{"formula": "L1₁-ordered PtCu", "xc": "derived from r2SCAN, and from the RPA on the lowest face (on RPBE's orbitals, with r2SCAN's relaxation)", "shear modulus times atomic spacing, normalized by the random-phase approximation (RPA) surface energy": 9.8}
{"formula": "Zn2TiO4 (110)", "sg": "Imma", "xc": "r²SCAN", "remark": "may be polar", "surface formation energy [J m⁻²]": 1.4}
{"formula": "ScMgCo4B4 (130)", "sg": "Cmmm", "case": "nonmagnetic calculation", "xc": "r²SCAN", "surface formation energy [J m⁻²]": 2.2}
{"formula": "Mn2Ti3O8", "sg": "C2/m", "case": "(100) surface, atoms: as cut", "xc": "r2SCAN+U+rVV10", "VBM depth below vacuum (semi-local functional) [eV]": 3.09, "E_vac − E_CBM (semilocal DFT) [eV]": 0.92}
{"formula": "CdAlSbTe", "sg": "R3m", "case": "point defect V_Al[0], aluminum-rich environment", "xc": "r²SCAN", "formation energy [eV]": 3.2}
{"formula": "CuHf6N4", "sg": "R-3m", "xc": "r²SCAN", "crystal density [g/cc]": 13.11, "E_compound − E_competing phases [meV atom⁻¹]": 70, "atomization energy per atom [eV per atom]": 7.04, "N(E_F) [per eV per atom]": 0.31}
{"formula": "YRh36Sn23", "sg": "R3", "xc": "r²SCAN", "net magnetization [Bohr magnetons per atom]": 0.0}
{"formula": "SrPt3Cu2", "sg": "P6/mmm", "xc": "r2SCAN+rVV10", "crystal density [g/cc]": 12.89, "E_compound − E_competing phases [meV atom⁻¹]": -11, "atomization energy per atom [eV per atom]": 5.32, "N(E_F) [per eV per atom]": 0.47}
{"formula": "Nb4N5", "sg": "I4/m", "case": "single rubidium impurity atom", "xc": "r²SCAN", "Nb-site substitutional solution enthalpy of Rb [eV]": 5.32, "solution energy of Rb on the Nb site at saturation [eV]": 6.42, "volume change per Rb atom substituting for Nb [Å^3]": 16.0, "Rb–vacancy binding energy for Rb on the Nb site [eV]": 1.18}
{"formula": "CaBeO2", "sg": "I-42d", "xc": "r²SCAN", "crystal density [g/cc]": 3.33, "E_compound − E_competing phases [meV atom⁻¹]": 187, "atomization energy per atom [eV per atom]": 5.80}
{"formula": "Cs3Bi2I6Cl3", "sg": "P-3m1", "xc": "r2SCAN+rVV10", "G-modulus [GPa]": 8, "E [GPa]": 20}
{"formula": "Pd2CdIn2", "sg": "P-3m1", "xc": "r2SCAN, for its lowest face", "γ_s [J m⁻²]": 0.95, "electron work function [eV]": 4.34}
{"formula": "Ru4AlGe3", "sg": "P4/mmm", "case": "(001) surface", "xc": "r²SCAN", "workfunction [eV]": 4.6}
{"formula": "chalcopyrite CuGaSe2", "sg": "I-42d", "xc": "the study of doping limits (r2SCAN, against HSE06's band edges)", "n-type doping limit below the CBM [eV]": 0.43, "p-type pinning energy relative to the VBM [eV]": -0.33}
{"formula": "Cr4OsGaC2", "sg": "P-6m2", "xc": "PBEsol", "net magnetization [Bohr magnetons per atom]": 0.0}
{"formula": "YVO3", "sg": "Pnma", "xc": "r2SCANh", "remark": "the magnetic order is undecided", "net magnetization [Bohr magnetons per atom]": 0.4}
{"formula": "CaGa2Se4", "sg": "P-3m1", "xc": "r2SCAN+rVV10", "formation enthalpy [eV per atom]": -1.1}
{"formula": "Co3CuN", "sg": "Pm-3m", "case": "(111) surface", "xc": "r²SCAN", "workfunction [eV]": 5.3}
{"formula": "Ba3Hf2O7", "sg": "I4/mmm", "xc": "r2SCAN+rVV10", "volume [Å3/atom]": 16}
{"formula": "Zr3SnO8", "sg": "P2", "xc": "HSE06", "calculated minimum vertical gap between the valence and conduction bands [eV]": 5.35, "bandgap calculated with spin–orbit coupling (SOC) [eV]": 5.23}
{"formula": "Hg2Nb2O7", "sg": "Fd-3m", "xc": "r²SCAN", "calculated band-gap energy [eV]": 1.0, "measured": "band gap 1.8 eV (n-type electrode)"}
{"formula": "BaCdBi2", "sg": "I4/mmm", "xc": "r2SCAN+rVV10", "volume [Å3/atom]": 34}
{"formula": "CrIr5", "sg": "Cmmm", "xc": "r²SCAN", "compression modulus [GPa]": 327}
{"formula": "antiperovskite Ba3SnO", "sg": "Pm-3m", "xc": "r2SCAN+rVV10", "compression modulus [GPa]": 43}
{"formula": "scheelite-type YVO4", "case": "point defect Cd_Y", "xc": "the study of a defect (r2SCAN, against HSE06's band edges)", "defect formation energy at mid-gap under the most favorable growth conditions [eV]": 0.69}
{"formula": "GdGaO3", "sg": "Pnma", "xc": "r²SCAN", "volume [Å3/atom]": 11}
{"formula": "Ti3ZnN", "sg": "Cmcm", "xc": "the RPA on formation and cohesion (on r2SCAN's orbitals)", "E_coh (RPA) [eV per atom]": 4.83}
{"formula": "Li24PtNb7O32", "sg": "R3m", "xc": "r²SCAN", "formation enthalpy [eV per atom]": -2.5}
{"formula": "BiTeSe", "sg": "C2/m", "xc": "r²SCAN", "G-modulus [GPa]": 6, "E [GPa]": 15}
{"formula": "SrMgFe2Ti2(PO4)6 (11-26)", "sg": "R3", "xc": "r2SCAN+U", "remark": "perhaps lowered by a distortion", "surface formation energy [J m⁻²]": 0.7}
{"formula": "HoNiGe3", "sg": "Cmmm", "xc": "r²SCAN", "volume [Å3/atom]": 18}
{"formula": "X2-Lu2SiO5", "sg": "C2/c", "xc": "HSE06", "calculated minimum vertical gap between the valence and conduction bands [eV]": 6.32, "measured": "optical gap 6.6 eV (8 K)"}